compound; symmetry; case; functional; net magnetic moment [μB per atom]; experiment
Al2Cr2CdO7; C2/c; -; PBE+U; 0.50; -
Mn2CsP2; I4/mmm; -; SCAN; 0.82; -
V2CuSe4; Fd-3m; at the lattice parameters of CuCr2Se4; HSE03; 0.44; -
Ir2CoAl3; C2/m; -1.2% uniaxial strain along [010]; r2SCAN; 0.09; -
Co2Sr; Fd-3m; -; PBEsol; 0.81; -
FeCr3Si4; R3; -; LDA; 0.35; -
K3V2SbO6; C2/m; -; r2SCAN; 0.00; -
brownmillerite (AlFeCa2O5); -; -; PBE+U; 0.00; -
SnHgMn2; Pmmm; -; PBEsol; 0.00; -
FeLi5Ge2O8; C2; -; r2SCAN; 0.31; -
ReSnS4; P3m1; -; LDA; 0.13; -
V2Mn3P4; P63/mmc; -; PBE; 0.97; -
double perovskite IrLaBa2O6; R-3; under biaxial strain of +1.2% in the (0001) plane; HSE06; 0.20; -
Heusler MnCo2Si; Fm-3m; +4.5% [110]/[001] shear strain; AM05; 1.25; unstrained MnCo2Si (Heusler L2_1, Fm-3m): saturation moment per atom = 1.25 μB (low temperature magnetometry)
VSnGe2; P-4m2; -; PW91; 0.24; -
NdOBr; Cmme; -0.75% uniaxial deformation along [100]; PBE0; 0.00; -